How well do first-principles methods describe C8H10FNO4 (C2)?

Volume. Calculations give 8.48 Å³/atom with r2SCAN+rVV10. In the lab it is 8.82 Å³/atom (150 K, diffraction).